Formula  Symmetry  Functional  Remark  Energy of formation [eV/atom]  expt.
zirconium titanate  P-4m2, tetragonal  LAK  doubtful: it includes the strain energy of another functional's geometry  -3.5  ZrTiO4 (orthorhombic alpha-PbO2 type, disordered, Pbcn): formation enthalpy = -2015 kJ/mol (powder, 298 K, oxide-melt solution calorimetry with tabulated oxide enthalpies)